## CrTaO4 in I41md
r2SCAN+U results
V/N: 10.9 Å3/atom

## Ruddlesden-Popper strontium orthostannate in I4/mmm, #139
HSE06 results
computed minimum vertical gap between the valence and conduction bands: 4.89 eV
bandgap calculated with spin–orbit coupling (SOC): 4.51 eV
experiment: Sr2SnO4 (Cmce): optical gap 4.6 eV (roughly, at an unstated temperature, by optical absorption)